{"compound": "MgCd₂Hg₂Se₅", "space_group": "#119", "system": "(1 0 0) slab, 4.3 Å thin film", "method": "WC", "theoretical direct band gap [eV]": 1.755}
{"compound": "CaCoMnGe₂", "space_group": "#119", "system": "(1 0 0) slab, 7.9 Å thin film", "method": "DFT-r2SCAN", "remark": "doubtful", "work function Φ [eV]": 3.94}
{"compound": "MgZrPtAg", "space_group": "#216", "system": "(1 1 0) slab, 7.0 Å thin film", "method": "HSE12s", "work function Φ [eV]": 3.92}
{"compound": "IrGaGe₂", "space_group": "#63", "system": "(1 1 0) slab, 7.1 Å thin film", "method": "DFT-HSE06", "density of states N(E) averaged over approximately E_F ± 0.2 eV [states/eV per atom]": 0.272}
{"compound": "boron nitride", "space_group": "#216", "system": "Pd incorporated on the B sublattice (Pd_B), 1 in every 27 substituted", "method": "TASK", "M_tot per cell [μ_B]": 3, "largest single-site spin moment (m_max) [μ_B]": 1.262}
{"compound": "NbW2MoSe8", "space_group": "Cm", "system": "neutral W vacancy (site 1 of 2), 24-atom cell", "method": "r²SCAN+D3(BJ)", "density of states N(E) averaged over approximately E_F ± 0.4 eV [states/eV per atom]": 0.145}
{"compound": "Fe₉Se₈", "space_group": "#225", "method": "SOGGA", "remark": "doubtful: it includes the strain energy of another functional's geometry", "formation energy [eV/atom]": -0.21}
{"compound": "platinum", "system": "Bi on a lattice site (Bi_Pt), 1 in every 27 substituted", "method": "DFT-r2SCAN", "remark": "doubtful", "substitutional energy [eV]": 0.37}
{"compound": "Pd₅AuIn₆", "space_group": "#10", "system": "(0 0 1) slab, 7.0 Å thin film", "method": "HSEsol", "remark": "doubtful: it includes the strain energy of another functional's geometry", "surface energy σ [J m⁻²]": 1.02}
{"compound": "Hf₃Nb₂Mo₃C₄", "space_group": "#156", "system": "Fe incorporated on the Mo sublattice (Fe_Mo) (site 2 of 3), 1 in every 12 substituted", "method": "DFT-r2SCAN", "unit cell dimension a [Å]": 3.133, "c-axis length [Å]": 19.91, "average of the 6 shortest interatomic distances from the doping site [Å]": 2.200, "per-atom volume change ΔV/V_0 [%]": -0.131}
{"compound": "Hf₂Ni₄ZnGa", "system": "(10-10)-oriented slab, roughly 10 Å in thickness, outermost Ni sites occupied by Pt", "method": "DFT-HSE06", "remark": "doubtful", "density of states N(E) averaged over approximately E_F ± 0.2 eV [states/eV per atom]": 0.321}
{"compound": "1T-titanium ditelluride", "system": "2D slab, 2L", "method": "DFT-PBEsol", "density of states N(E) averaged over approximately E_F ± 0.2 eV [states/eV per atom]": 0.467}
{"compound": "Au₃In₄Bi₃", "space_group": "#156", "system": "Cu incorporated on the Au sublattice (Cu_Au) (next to 3 Au and 4 In), 1 in every 9 substituted", "method": "r²SCAN+D3(BJ)-ATM", "density of states N(E) averaged over approximately E_F ± 0.4 eV [states/eV per atom]": 0.393}
{"compound": "IrB", "space_group": "P4/nmm", "method": "r²SCAN+SOC", "theoretical energy band gap [eV]": 0.00}
{"compound": "RhSn₂", "space_group": "#140", "system": "As incorporated on the Sn sublattice (As_Sn), doped with 6.25% arsenic", "method": "DFT-r2SCAN", "unit cell dimension a [Å]": 6.393, "c-axis length [Å]": 5.728, "average of the 15 shortest interatomic distances from the doping site [Å]": 3.207, "per-atom volume change ΔV/V_0 [%]": -0.988}
{"compound": "LiBa4Sb3O12", "space_group": "Im-3m", "system": "Y substituting for Ba, 1 in 8", "method": "HISS", "remark": "doubtful: the moment doesn't fit the electron count, so bands are partly filled on this k-mesh", "theoretical largest energy gap near the Fermi level [eV]": 3.839, "theoretical HOMO-LUMO gap [eV]": 0.000, "M_tot per cell [μ_B]": 0.750, "largest single-site spin moment (m_max) [μ_B]": 0.032}
{"compound": "InAlBP₃", "space_group": "#44", "system": "(0 1 0) slab, 9.2 Å thin film", "method": "DFT-HSE06", "conduction band minimum below the vacuum level [eV]": 4.87}
{"compound": "Cd₃Zn₂S₄Te", "space_group": "#44", "system": "neutral Te-on-Zn antisite defect (Te_Zn) (next to 4 S), relative to the pure elements, supercell of 30 atoms", "method": "PET-OMAD-S (machine-learned potential)", "ΔE_f [eV]": 3.09}
{"compound": "VPt8", "space_group": "I4/mmm", "method": "WC", "density of states N(E) averaged over approximately E_F ± 0.2 eV [states/eV per atom]": 1.030}
{"compound": "CeAl", "system": "(110)-oriented slab, thickness ≈ 9 Å", "method": "PBEsol+SOC", "net magnetization [μ_B/atom]": 0.41}
{"compound": "CaAl2O4", "space_group": "P21/m", "method": "DFT-r2SCAN", "unit cell dimension a [Å]": 5.562, "lattice parameter b [Å]": 3.758, "c-axis length [Å]": 7.065, "experiment": "a = 5.556, b = 3.763, c = 7.056 Å (on the paper's own axes)"}
{"compound": "ScHf₂Co₄Si₄", "space_group": "#12", "system": "Nb incorporated on the Hf sublattice (Nb_Hf), 1 in every 6 substituted", "method": "DFT-HSE06", "substitutional energy [eV]": 0.45}
{"compound": "Sc₇NiCl₁₂", "space_group": "#148", "system": "Zr incorporated on the Sc sublattice (Zr_Sc) (next to 6 Cl), 1 in every 14 substituted", "method": "PBEsol0", "theoretical HOMO-LUMO gap [eV]": 1.043, "M_tot per cell [μ_B]": 3, "largest single-site spin moment (m_max) [μ_B]": 1.194}
{"compound": "HoCoIn5", "space_group": "P4/mmm", "system": "Ni substituting for Co, 1 in 4", "method": "DFT-PBEsol", "remark": "doubtful", "density of states N(E) averaged over approximately E_F ± 0.4 eV [states/eV per atom]": 0.936}
{"compound": "CaMgLa₂", "space_group": "#99", "system": "neutral La-on-Ca antisite defect (La_Ca), relative to the pure elements, supercell of 32 atoms", "method": "MACE-MPA-0 (machine-learned potential)", "ΔE_f [eV]": 0.01}
{"compound": "tetragonal lead titanate", "system": "Pt incorporated on the Ti sublattice (Pt_Ti), 1 in every 6 substituted", "method": "DFT-PBEsol", "theoretical largest energy gap near the Fermi level [eV]": 2.034, "theoretical HOMO-LUMO gap [eV]": 2.034}
{"compound": "W₂TiMoTe₈", "space_group": "#187", "system": "neutral Mo-on-Te antisite defect (Mo_Te) (site 2 of 4), relative to the pure elements, supercell of 36 atoms", "method": "rev-vdW-DF2", "remark": "doubtful: it includes the strain energy of another functional's geometry", "ΔE_f [eV]": 3.58}
{"compound": "Pd2Ni5", "space_group": "R-3m", "system": "Co substituting for Ni (site 1 of 3), 20% Co", "method": "DFT-r2SCAN", "density of states N(E) averaged over approximately E_F ± 0.4 eV [states/eV per atom]": 1.080, "spin polarization near the Fermi level [%]": -71.07, "M_tot per cell [μ_B]": 5.399, "largest single-site spin moment (m_max) [μ_B]": 2.017}
{"compound": "Zn₈S₄Se₃Te", "space_group": "#25", "system": "neutral Se vacancy defect (Vac_Se) (site 2 of 2), relative to the pure elements, supercell of 32 atoms", "method": "DFT-r2SCAN", "ΔE_f [eV]": 3.74}
{"compound": "Au₃Cu", "space_group": "#47", "method": "vdW-DF-cx", "remark": "doubtful: it includes the strain energy of another functional's geometry", "formation energy [eV/atom]": -0.03, "experiment": "Au3Cu (phase not stated): formation enthalpy = -16.1 kJ/mol (298 K)"}
{"compound": "MnPd₄", "space_group": "#87", "system": "(0 0 1) slab, 5.9 Å thin film", "method": "vdW-DF-C09", "remark": "not the ground state", "density of states N(E) averaged over approximately E_F ± 0.2 eV [states/eV per atom]": 0.997, "spin polarization near the Fermi level [%]": 20.28, "largest single-site spin moment (m_max) [μ_B]": 4.260}
{"compound": "IrBiO4", "space_group": "P-1", "method": "DFT-r2SCAN", "unit cell dimension a [Å]": 4.813, "lattice parameter b [Å]": 5.327, "c-axis length [Å]": 6.469}